Computed values

Crystal & Space group & Method & Atomic volume [Å³ per atom] & measured \\
\hline
BaPbAl$_{4}$O$_{8}$ & No. 31 & DFT-r2SCAN & 14.5 & - \\
MnAl7F24 & P-1 & r2SCAN0 & 10.8 & - \\
LiBeSb & No. 129 & DFT-r2SCAN & 18.1 & LiBeSb (P63mc): volume 16.78 Å³/atom (diffraction) \\
Na$_{4}$In$_{2}$Te$_{3}$ & No. 166 & r2SCAN+rVV10 & 31.4 & - \\
CsRbSc$_{4}$Hf$_{6}$N$_{12}$ & No. 10 & DFT-PBEsol & 12.8 & - \\
Rb9Mg3H14F & I4/mcm & DFT-r2SCAN & 20.8 & - \\
Si$_{3}$P$_{4}$ & No. 31 & LAK & 19.9 & - \\
CsAuTlIn$_{3}$ & No. 129 & r2SCAN+rVV10 & 30.2 & - \\
Cs$_{2}$Sr$_{3}$Ti$_{4}$O$_{11}$F$_{2}$ & No. 139 & r2SCAN+rVV10 & 13.5 & - \\
Pt$_{5}$Cd$_{3}$ & No. 123 & BEEF-vdW & 17.4 & - \\
Y$_{8}$O$_{10}$(O$_{2}$)F$_{2}$ & No. 12 & DFT-r2SCAN & 13.2 & - \\
SrHf(BO3)2 & R-3 & r2SCAN+rVV10 & 12.0 & - \\
Na$_{2}$LaO(PO$_{4}$) & No. 33 & DFT-PBEsol & 13.7 & - \\
ThOs$_{4}$Sb$_{12}$ & No. 204 & r2SCAN+rVV10 & 23.7 & - \\
HgBe$_{2}$Te$_{3}$ & No. 119 & r2SCAN+rVV10 & 26.1 & - \\
BaCu$_{16}$Hg$_{7}$Ge$_{8}$S$_{32}$ & No. 111 & r2SCANh & 20.2 & - \\